Computed values

Measurements on Sn3NaK3Se8 (tetragonal) find a band gap of 2.2 eV.
Task: estimate the r²SCANh result for Sn3NaK3Se8 (P4/nbm).
Answer: theoretical band gap 2.50 eV

Experiment gives Dy2O3 (Ia-3) a = 10.67 Å (cubic).
Q: What does SCAN give for C-type dysprosium oxide?
A: The lattice parameter a is 10.552 Å.

Experimentally, Be4Si2O9H2 (Cmc21) has a volume of 8.94 Å³/atom (diffraction).
Task: estimate the HSEsol result for bertrandite Be4Si2O9H2.
Answer: average volume per atom 8.8 Å³ per atom

Task: estimate the HSE06 hybrid DFT result for ScSI (Pmmn).
Answer: ΔEf -1.86 eV/atom